Computed values

* RhSn4 (Ccce), (110) surface, 5.5 Å film: MS-PBEl DOS near E$_F$ (about ±0.2 eV) 0.480 states/eV per atom
* BrTl (P6$_3$/mmc), (11$\bar{2}$0) slab, 11.2 Å slab: DFT-HSE06 calculated minimum direct band gap 3.083 eV [lab value: bulk BrTl (Pm-3m): smallest direct gap 3.05 eV (optical)]
* Sr3CaZn2 (P4mm), (110) surface, 5.4 Å film: r2SCAN+SOC (remark: doubtful: it includes the strain energy of another functional's geometry) E$_{surf}$ 0.49 J/m²
* S$_2$Sb, substitutional selenium on the sulfur site (next to 1 Sb) in a sheet, 1 of 20 replaced: r2SCAN+D4 ionization potential 4.98 eV
* Mo$_3$NbSe$_6$Te$_2$ (P1): OFR2 DOS near E$_F$ (about ±0.4 eV) 0.322 states/eV per atom
* Co$_5$FeNi$_2$ (I4/mmm), (100) slab, 6.9 Å slab: DFT-PBEsol E$_{surf}$ 2.85 J/m²
* Al$_9$Ni$_2$ (P2$_1$/c), substitutional mercury on the aluminum site (site 5 of 5), 1 of 36 replaced: PET-MAD-S 1.6 (machine-learned potential) energy of substitution 0.74 eV
* GaIn$_4$Se$_2$Te$_3$ (R$\bar{3}$m), (11$\bar{2}$0) slab, 6.3 Å slab: WC DOS near E$_F$ (about ±0.2 eV) 0.264 states/eV per atom
* AgGe$_2$PdPt$_4$ (Cm): r2SCAN+D3(BJ) cell volume per atom 15.3 Å^3/atom
* Ge$_2$Hf$_3$ (P4/mbm), substitutional titanium on the germanium site, 1 of 12 replaced: DFT-r2SCAN lattice constant a 7.178 Å, c lattice constant 3.670 Å, average distance from the dopant site to its 9 nearest neighbors 2.815 Å, volume change per atom 0.824 %
* Pd$_3$Te$_2$ (R32), (0001) slab, 5.3 Å slab: DFT-HSE06 DOS near E$_F$ (about ±0.2 eV) 0.472 states/eV per atom
* AgBr$_4$H$_2$Rb (I222), (010) slab, 12.1 Å slab: DFT-HSE06 calculated band gap 4.39 eV
* InPO4 (I41/amd): r2SCAN-L calculated widest DOS gap near the Fermi level E$_F$ 3.560 eV, calculated HOMO-LUMO energy gap ΔE$_{HL}$ 3.560 eV [lab value: InPO4 (orthorhombic, Cmcm): band gap 4.5 eV]
* Cd4SeSTe2 (Pm, No. 6): DFT-PBEsol ΔE$_f$ -0.45 eV atom⁻¹
* Ni4Zn3Ge (I4/mmm), (100) surface, 7.7 Å film: DFT-HSE06 calculated band gap 0.00 eV
* CuGe$_2$Hf (P4/nmm), substitutional titanium on the hafnium site, 1 of 8 replaced: DFT-r2SCAN lattice constant a 3.756 Å, c lattice constant 9.066 Å, average distance from the dopant site to its 12 nearest neighbors 2.862 Å, volume change per atom -0.890 %
* Al$_2$In$_4$P$_5$Sb (P1), substitutional tin on the phosphorus site (site 4 of 5), 1 of 10 replaced: DD-r2SCANH calculated HOMO-LUMO energy gap ΔE$_{HL}$ 0.000 eV
* Sc2HfFe9 (R-3m), neutral Fe-on-Sc antisite, 36-atom cell, from the pure elements: DFT-PBEsol defect formation enthalpy ΔH$_f$ 1.46 eV
* CaCu$_2$Ge$_2$Y (P$\bar{3}$m1), neutral copper-site vacancy, 24-site supercell, all Δμ = 0 relative to the elemental phases: DFT-HSE06 (remark: doubtful: it includes the strain energy of another functional's geometry) defect formation enthalpy ΔH$_f$ 1.11 eV
* c-AsB, substitutional tin on the boron site, 1 of 27 replaced: DFT-HSE06 calculated widest DOS gap near the Fermi level E$_F$ 1.690 eV, calculated HOMO-LUMO energy gap ΔE$_{HL}$ 0.000 eV [lab value: undoped AsB (zincblende, F-43m): band gap 1.83 eV (single crystal, UV-Vis transmission)]
* Ga$_2$O$_4$Sr (Fd$\bar{3}$m): DFT-PBEsol calculated band gap 2.09 eV [lab value: Ga2O4Sr (phase not stated): optical gap 4.7 eV (optical absorption)]
* As$_3$GeRh$_6$Sr (P$\bar{6}$m2), substitutional antimony on the arsenic site, 1 of 9 replaced: DFT-PBEsol energy of substitution 0.49 eV
* RbAgI2 (I-4m2): DFT-PBEsol harmonic mean of the directional hole effective masses 0.569 m_0, G$_{VRH}$ 6.38 GPa, isotropic Young's modulus in the Voigt–Reuss–Hill (VRH) scheme 17.20 GPa, C$_{11}$ 29.57 GPa, C$_{12}$ 9.38 GPa
* Al$_5$NiSc$_3$ (P$\bar{6}$2m), (10$\bar{1}$0) slab, 5.8 Å slab: SG4 DOS near E$_F$ (about ±0.2 eV) 1.043 states/eV per atom